Pt8Ag [I4/mmm] by SevenNet-0 (machine-learned potential) -> volume per atom 16.0 Å3/atom
cubic perovskite barium zirconium oxide by SevenNet-l3i5+D3(BJ) (machine-learned potential) -> volume per atom 15.2 Å3/atom [experiment: volume = 14.73 Å³/atom (diffraction)]